First-principles data

Compound	Symmetry	System	observed	Functional	Remark	Work function φ [eV]
orthorhombic HfTi$_{5}$In$_{6}$	Immm	(001) surface, 6.3 Å thick film	-	HSE06	-	4.17
tetragonal Hf$_{6}$FeNi	I4/mmm	(100) surface, 6.7 Å thick film	-	GGA-PBEsol	-	3.93
ScTi2Ga4	I4/mmm	(101) surface, 12.5 Å film	-	GGA-PBEsol	-	4.50
Mn2AuN	R-3m	(11-20) surface, 7.2 Å film	-	r²SCAN	-	4.34
Ru4RhAl5	P4/m	(110) surface, 9.4 Å film	-	HISS	-	4.16
L12 Pd$_{3}$Ag	-	(111) surface, 6.8 Å thick film	-	r²SCAN	-	5.06
MnNi$_{2}$	-	slab cut parallel to the (001) plane, approximately 11 Å thick, {100} in cubic notation, with cobalt replacing the outermost manganese	-	BEEF-vdW	-	4.90
cubic TiNb$_{2}$Mo	Fm$\bar{3}$m	(110) surface, 9.1 Å thick film	-	optB88-vdW	-	4.58
hexagonal TaMo$_{3}$C$_{2}$N$_{2}$	P$\bar{6}$m2	(11$\bar{2}$0) surface, 4.3 Å thick film	-	r²SCAN	-	4.08
rhombohedral Zn$_{2}$In$_{2}$S$_{5}$	R3m	freestanding sheet, 1-layer-thick film	-	rVV10	doubtful	4.16
tetragonal Pt$_{4}$Ni$_{4}$Ga	I4/mmm	(100) surface, 7.8 Å thick film	-	GGA-PBEsol	-	4.94
tetragonal Na$_{3}$CrO$_{4}$	I$\bar{4}$2m	(100) surface, 5.0 Å thick film	-	GGA-PBEsol	-	2.37
orthorhombic NbRhNi	Amm2	(100) surface, 13.5 Å thick film	-	LDA	-	4.79
tetragonal MgGa$_{2}$SiAs$_{4}$	I$\bar{4}$2m	(100) surface, 14.4 Å thick film	-	GGA-PBEsol	-	4.22
tetragonal ordered Zr$_{0.8}$Ti$_{0.2}$C	I4/mmm	(001) surface, 11.5 Å thick film	-	LDA	-	4.55
tetragonal Ag$_{3}$Te$_{2}$	P$\bar{4}$2$_{1}$m	(001) surface, 20.5 Å thick film	-	HSE06	-	5.39
VRuNiGa	I-4m2	(100) surface, 5.7 Å film	-	r²SCAN	-	4.61
orthorhombic BaPdZn$_{2}$	Cmcm	(001) surface, 11.3 Å thick film	-	HSE06	-	3.35
tetragonal Nb$_{2}$Co$_{2}$In	P4/mbm	(100) surface, 3.5 Å thick film	-	r²SCAN+SOC	-	4.18
body-centered cubic elemental sodium	-	(111) surface, 4.8 Å thick film	Na (bcc, Im-3m): work function 2.75 eV	GGA-PBEsol	doubtful: the k-mesh, or the interpolation on it, may be too coarse	2.73
monoclinic Pd$_{4}$AuSn	C2/m	(110) surface, 14.2 Å thick film	-	r²SCAN+D3(BJ)-ATM	-	4.68
tetragonal Sc$_{4}$ZrAg$_{5}$	P4/mmm	(110) surface, 7.1 Å thick film	-	r²SCAN+D3(BJ)-ATM	-	3.62
CuZnBi	-	point defect Sn$_\text{Bi}$ in a sheet, 1/8 substitution	-	HSE06	doubtful	4.10
Ti2Ni2Sn	P42/mnm	(100) surface, 6.7 Å film	-	HSE06	-	3.81
ZrSnTe$_{3}$S	-	freestanding sheet	-	LDA	-	5.28
V5GaAl2	I4/mmm	(100) surface, 7.3 Å film	-	LDA	-	4.67
monoclinic Sc$_{6}$ZnSe$_{5}$	C2/m	(010) surface, 17.2 Å thick film	-	r²SCAN	-	2.92
V2CrS6	C2/m	sheet, 1 layer	-	GAM	-	5.81
ordered GaP$_{0.5}$As$_{0.5}$	-	slab cut parallel to the (0001) plane, approx. thickness 13 Å, In instead of the outermost Ga	-	N12-SX	doubtful: this k-mesh is coarse for a metal	4.40
orthorhombic lithium ozonide	Imm2	(010) surface, 7.5 Å thick film	-	optB88-vdW	-	6.67
NiBi	Cmcm	(100) surface, 5.5 Å film	-	HSE03+SOC	-	4.05
4Hb-TaS2	P63/mmc	sheet, 2 layers	TaS2 (P-3m1): work function 5.2 eV	r²SCAN	doubtful	6.07